Simulation summary

crystal & symmetry & system & functional & remark & result & measured \\
\hline
Mo$_{2}$SSe$_{2}$Te & #156 & biaxially strained by +0.5% in the (0001) plane & LDA (VWN) & - & computed band gap 0.29 eV & - \\
CsCl-type CsBr & #221 & - & TASK & - & computed band gap 7.23 eV & band gap = 7.3 eV \\
In$_{2}$GaP$_{2}$As & #8 & - & PET-OMat-S (machine-learned potential) & - & atomic volume 25.6 A^3/atom & - \\
SnSi$_{4}$Ge$_{5}$ & #119 & - & PBE & without LO-TO splitting & highest-frequency Γ mode without LO–TO splitting 385 cm^-1 & - \\
GeSiCSn & P3m1 & - & PBE & - & electronic density of states near the Fermi level (within about 0.2 eV) 0.066 states/eV per atom & - \\
NaO4I & I41/a & +2.4% uniaxial strain along [110] & PW91 & - & atomic volume 15.2 A^3/atom & unstrained NaO4I (I41/a): volume = 14.18 Å³/atom (diffraction) \\
Co$_{2}$NiPt$_{2}$CuAl$_{6}$ & #25 & +0.8% uniaxial deformation along [001] & PBEsol & - & longest Co–neighbour distance in the first coordination sphere 2.552 angstrom; average lateral strain -0.253 % & - \\
wurtzite InP & #186 & - & GFN1-xTB (tight binding) & - & atomic volume 26.7 A^3/atom & InP (F-43m): volume = 25.27 Å³/atom (diffraction) \\
TiMnGa$_{2}$ & #65 & (001) in-plane biaxial strain of +2.25%, no out-of-plane cell relaxation & PBEsol & - & electronic density of states near the Fermi level (within about 0.2 eV) 0.701 states/eV per atom; DOS spin polarization near E$_{F}$ 6.86 %; largest single-site spin moment (m$_{max}$) 2.709 Bohr magnetons; average in-plane normal stress (+ tensile, − compressive) 5.331 GPa & - \\
Ni$_{3}$TeO$_{6}$ & #146 & FM & r2SCAN & - & net magnetic moment μ 0.60 μB/atom & - \\
SrCdBiF & #129 & - & LDA & - & atomic volume 22.4 A^3/atom & - \\
Cu2In & P63/mmc & on the lattice of Au2In & optB86b-vdW & - & electronic density of states near the Fermi level (within about 0.2 eV) 0.313 states/eV per atom & - \\
CdTiH$_{3}$F$_{3}$ & #47 & - & PBEsol & - & a-axis lattice constant 3.641 angstrom; lattice parameter b 3.820 angstrom; c-axis length 8.631 angstrom; ρ 3.047 g/cm^3; mean nearest-neighbour distance 1.844 angstrom; min. Cd–1NN distance 1.820 angstrom & - \\
ferroelectric LiTaO$_{3}$ & #161 & -0.75% uniaxial deformation along [11$\bar{2}$0] & PBE & - & lowest Γ-point phonon frequency excluding acoustic modes (imaginary reported as negative) 135.1 cm^-1 & - \\
HfSn$_{2}$STe$_{4}$Se & - & two-dimensional crystal & PBE & - & electronic density of states near the Fermi level (within about 0.2 eV) 0.276 states/eV per atom & - \\
MnCo$_{7}$ & #123 & - & MEAM (force field) & - & bulk modulus K 193 GPa & - \\
KLaTi2O6 & Amm2 & +1% biaxial strain in the (001) plane & r2SCAN & - & computed band gap 2.36 eV & - \\
CoPtPdNi & Cmmm & - & PBE & - & net magnetic moment μ 0.80 μB/atom & - \\
rutile SnO$_{2}$ & #136 & biaxially strained by -1% in the (110) plane & PBEsol & - & atomic volume 11.9 A^3/atom & unstrained SnO2 (P42/mnm): volume = 11.91 Å³/atom (diffraction) \\
Sr2TiNbS6 & P4/mmm & - & PW91 & - & enthalpy of formation -1.44 eV per atom & - \\
CsCrP$_{2}$Se$_{7}$ & #5 & - & PBEsol+U & - & net magnetic moment μ 0.27 μB/atom & - \\
zinc-blende ZnS & F-43m & - & HSE06@PBE & - & computed E$_{g}$ (direct) 3.134 eV & band gap = 3.6 eV (sphalerite) \\
tetragonal SiS$_{2}$ & - & - & HSE06@PBE & - & computed E$_{g}$ (direct) 4.428 eV & - \\
RbAu$_{3}$S$_{2}$ & #12 & - & PBE & - & computed band gap 1.38 eV & - \\
Ga$_{4}$Se$_{3}$S & #156 & - & PBE+D3(BJ) & - & computed E$_{g}$ (direct) 0.923 eV & - \\
HfNbN$_{2}$ & #187 & +1% uniaxial deformation along [11$\bar{2}$0] & PBE & - & atomic volume 11.3 A^3/atom & - \\
Mn$_{3}$Al & #139 & biaxially strained by -2% in the (001) plane & r2SCAN & - & electronic density of states near the Fermi level (within about 0.2 eV) 0.572 states/eV per atom; average band velocity magnitude at E$_{F}$ 3.120 10⁵ m/s; DOS spin polarization near E$_{F}$ -69.68 %; largest single-site spin moment (m$_{max}$) 3.594 Bohr magnetons; energy relative to the unstrained structure 6.024 meV/atom; average in-plane normal stress (+ tensile, − compressive) -3.687 GPa & - \\
VSeTe & #187 & - & PBEsol & doubtful: it includes the strain energy of another functional's geometry & enthalpy of formation -0.46 eV per atom & - \\
MgIrP2 & R3m & at 1 GPa & PBE & - & atomic volume 20.8 A^3/atom & - \\
BaPbLaPO$_{6}$ & #216 & - & PBE & - & computed band gap 2.87 eV & - \\
HgGeTe2 & - & sheet & HSE06 & doubtful & IP 5.17 eV & - \\
zinc-blende SnGe & - & - & PBEsol & - & atomic volume 28.5 A^3/atom & - \\